DFT results

With DFT (PBEsol), we obtain for a 2D sheet of PbSe a wavenumber of the lowest-lying optical phonon at the Brillouin zone centre (negative if imaginary) of 36.37 1/cm.
With DFT (PBE), we obtain for Heusler Co$_2$FeSi an average Fermi velocity of 2.898 10⁵ m/s, an arithmetic mean of the Voigt and Reuss shear moduli of 78.52 GPa, a modulus of elasticity (Hill average) of 208.6 GPa, an elastic modulus C$_{11}$ of 252.8 GPa, an elastic modulus C$_{12}$ of 177.6 GPa and an elastic modulus C$_{44}$ of 127.9 GPa.
Calculations on ordered InAs$_{0.25}$Sb$_{0.75}$ (#65) with DFT (PBEsol) yield an average DOS within approximately ±0.2 eV of the Fermi level of 0.524 states/eV per atom.
With PET-OMAD-S+D3(BJ) (machine-learned potential), we obtain for Cu$_3$VSe$_2$S$_2$ (#35) (under biaxial strain of -2.4% in the (010) plane) an energy relative to the unstrained structure of 6.917 meV atom⁻¹ and a ⟨σ$_∥$⟩ (tension positive) of -2.504 GPa.
Calculations on BaCaZr2O6 (Fm-3m) with DFT (PBEsol) yield a calculated density of 5.304 g/cm^3, an avg. NN distance r$_{NN}$ of 2.246 angstrom, a lattice parameter along the a axis of 8.296 angstrom and a ⟨d$_{NN}$⟩ (Zr site, 6-fold coordination) of 2.074 angstrom.
With MACE-MPA-0 (machine-learned potential), we obtain for orthorhombic BaI2 (Pnma) (+4.5% biaxial strain in the (001) plane) (remark: without LO-TO splitting) a highest Γ-point phonon frequency of 102 1/cm.
Calculations on ordered Ga$_{0.8}$Al$_{0.2}$As (#82) with HSE06@PBE yield a computed E$_g$ of 1.54 eV. Experimentally, Ga0.8Al0.2As (alloy, F-43m) has a band gap of 1.76 eV (film, low temperature, -400 mV bias, photocurrent onset).
With r²SCAN+rVV10, we obtain for SnSiGe2 (P3m1) (remark: doubtful: it includes the strain energy of another functional's geometry) an enthalpy of formation of 0.11 eV/atom.
With CHGNet 0.3.0 (machine-learned potential), we obtain for hcp Tc a V/N of 14.6 A^3/atom. In the lab, Tc (P63/mmc) shows a volume of 14.30 Å³/atom (diffraction).
With DFT (PBEsol), we obtain for ordered In$_{0.5}$Ga$_{0.5}$N (#156) an arithmetic mean of the Voigt and Reuss shear moduli of 71.28 GPa, a modulus of elasticity (Hill average) of 185.2 GPa, an elastic modulus C$_{11}$ of 248.1 GPa, an elastic modulus C$_{12}$ of 105.7 GPa and an elastic modulus C$_{13}$ of 91.77 GPa.
With DFT (PBEsol), we obtain for CoNi$_3$Sn$_4$ (#10) an average first-shell bond length around the Sn site of 2.694 angstrom.
With HSE03, we obtain for BiSb$_3$Se$_3$Te$_3$ (#160) (1.5 GPa) (remark: doubtful: the gap is so narrow that the bands may be crossed or inverted) a computed E$_g$ (direct) of 0.106 eV.
With DFT-LDA, we obtain for ordered In₀.₅Ga₀.₅AlO₃ (#8) ((010) in-plane biaxial strain of +0.75%) a conduction-band effective mass of 0.31 m_0.
With DFT (PBE), we obtain for BaPSe3 (P21/c) (+1.6% uniaxial strain along [001], other dimensions held) an avg. NN distance r$_{NN}$ of 2.444 angstrom, a shortest center-to-vertex distance in the P coordination polyhedron of 2.203 angstrom and a longest P–X distance (X = first-shell neighbor) of 2.276 angstrom.
Calculations on InSb (Pmmn) (-0.75% uniaxial strain along [100]) with DFT (PBE) yield a V/N of 28.2 A^3/atom. As measured, unstrained InSb (F-43m) has a volume of 33.98 Å³/atom (diffraction).
With DFT-LDA, we obtain for GeSc2SeTe3 (Imm2) (+3% uniaxial strain along [010], other dimensions held) (remark: doubtful) an energy relative to the unstrained structure of 9.786 meV atom⁻¹.
Calculations on Co$_2$PtPd (#47) (under biaxial strain of -1.5% in the (001) plane) with EAM (force field) yield a ⟨σ$_∥$⟩ (tension positive) of -4.532 GPa.
Calculations on Fe$_9$Pt$_2$Pd (#123) with EAM (force field) yield a V/N of 12.2 A^3/atom.
With SevenNet-0 (machine-learned potential), we obtain for Cs2LiSbI6 (Fm-3m) (-0.75% biaxial strain in the (001) plane) a V/N of 44.4 A^3/atom.
Calculations on BaSrSn6 (Fm-3m) with PET-MAD-S 1.6 (machine-learned potential) yield a V/N of 29.7 A^3/atom.
With r2SCAN meta-GGA, we obtain for cubic perovskite SrTiO$_3$ (12 GPa) a V/N of 11.3 A^3/atom. Experiment gives SrTiO3 (Pm-3m) at ambient pressure a volume of 11.91 Å³/atom (diffraction).
With DFT (PBEsol), we obtain for chalcopyrite ZnSiAs$_2$ (under biaxial strain of -2% in the (001) plane) an energy relative to the unstrained structure of 6.589 meV atom⁻¹ and a ⟨σ$_∥$⟩ (tension positive) of -2.477 GPa.
Calculations on ScIn2Ga3N6 (P31m) (on the lattice of ScIn2Al3N6) with DFT (PBEsol) yield a conduction-band effective mass of 0.21 m_0.
With GLLB-SC, we obtain for Sn$_3$S$_5$Se (#156) a conduction-band effective mass of 0.40 m_0.
Calculations on Sr$_2$PbZrO$_6$ (#225) (5 GPa) with r2SCAN meta-GGA (remark: doubtful) yield a harmonic mean of the directional hole effective masses of 0.670 m_0.
Calculations on Dy$_5$Fe$_2$Rh$_{12}$C$_{10}$ (#69) with DFT (PBE) yield an enthalpy of formation of -0.02 eV/atom.
Calculations on CoAgTe$_4$ (#10) (under biaxial strain of +0.75% in the (001) plane) with DFT-LDA yield an average DOS within approximately ±0.2 eV of the Fermi level of 0.571 states/eV per atom.
With DFT (PBEsol), we obtain for ScTaO$_4$ (#36) a longest Sc–X distance (X = first-shell neighbor) of 2.533 angstrom.
With DFT (PBE), we obtain for ZrTiAs2 (P3m1) (P3m1 order with 32% unlike pairs) an average DOS within approximately ±0.4 eV of the Fermi level of 0.431 states/eV per atom.
With DFT (PBE), we obtain for CuIr (P4/mmm) a resistivity–mean free path product in the basal plane of 3.999 10⁻¹⁶ Ω m² and a bulk resistivity × MFP, c direction of 5.995 10⁻¹⁶ Ω m².
Calculations on a sheet of Hf2PtSnS8 with r2SCAN meta-GGA yield a VBM depth below vacuum of 6.57 eV.
Calculations on B$_2$NP (#160) (under biaxial strain of -0.8% in the (11$\bar{2}$0) plane) with DFT-LDA yield an energy relative to the unstrained structure of 2.092 meV atom⁻¹ and a ⟨σ$_∥$⟩ (tension positive) of -4.989 GPa.